hybrid DFT (HSE06) gives Li2SiF6 (R3) a calculated energy gap of 10.84 eV.
hybrid DFT (HSE06) gives TlTaS3 (thallium tantalum sulfide) (Pnma) a calculated energy gap of 1.54 eV. When TlTaS3 (Pnma) is measured, the optical gap is 0.78 eV (at an unstated temperature).
hybrid DFT (HSE06) predicts that CoSI (F-43m) has a calculated energy gap of 1.45 eV.
r2SCAN+rVV10 gives K2S (potassium sulfide) (P63/mmc) a calculated energy gap of 2.84 eV.
HSEsol gives Cu6TaNbTe8 (copper tantalum niobium telluride) (P-4m2) a calculated energy gap of 1.62 eV.
hybrid DFT (HSE06) predicts that Ba2ZnSb2 (barium zinc antimonide) (Ibam) has a calculated energy gap of 0.82 eV.
DFT (r2SCAN) predicts that ZnVF4 (zinc vanadium fluoride) (I41md) has a calculated energy gap of 0.91 eV.
hybrid DFT (HSE06) gives AgYSe2 (silver yttrium selenide) (R-3m) a calculated energy gap of 2.49 eV.
hybrid DFT (HSE06) predicts that double perovskite Cs2AgInBr6 (Fm-3m) has a calculated energy gap of 1.34 eV. In the lab, it shows an optical gap of 2.36 eV (powder, diffuse reflectance).
hybrid DFT (HSE06) predicts that CaMg2Bi2 intermetallic (P-3m1) has a calculated energy gap of 1.06 eV.
DD-r2SCANH with spin-orbit coupling gives CsNaAs2O6 (C2) a calculated energy gap of 8.17 eV.
DFT (r2SCAN) predicts that Fe5B2 (iron boride) (Cmmm) has a calculated energy gap of 0.00 eV.
hybrid DFT (HSE06) gives KSiBO4 (C2) a calculated energy gap of 6.57 eV.
hybrid DFT (HSE06) predicts that NaLiCo2O4 (P63/mmc) has a calculated energy gap of 4.14 eV.
hybrid DFT (HSE06) predicts that RbBr3 (rubidium bromide) (P4/mmm) has a calculated energy gap of 2.29 eV.
hybrid DFT (HSE06) gives LuLiOS (P4/nmm) a calculated energy gap of 3.93 eV.
DD-r2SCANH with spin-orbit coupling gives LiLuW2O8 (lithium lutetium tungsten oxide) (P2/c) a calculated energy gap of 6.00 eV.
hybrid DFT (HSE06) predicts that SrAgAs (P63/mmc) has a calculated energy gap of 0.36 eV.
DD-r2SCANH gives NaOCN (R3m) a calculated energy gap of 8.65 eV.
hybrid DFT (HSE06) predicts that KCaCl3 (Pnma) has a calculated energy gap of 7.09 eV.
hybrid DFT (HSE06) predicts that Sn2InGeTe (P-3m1) has a calculated energy gap of 0.00 eV.
hybrid DFT (HSE06) predicts that RbLi2ScF6 (rubidium lithium scandium fluoride) (R3m) has a calculated energy gap of 9.01 eV.
DD-r2SCANH with spin-orbit coupling gives Cs2PtAs2 (cesium platinum arsenide) (Cmcm) a calculated energy gap of 1.52 eV.
DD-r2SCANH with spin-orbit coupling gives RbCu3O2 (rubidium copper oxide) (C2/c) a calculated energy gap of 3.58 eV.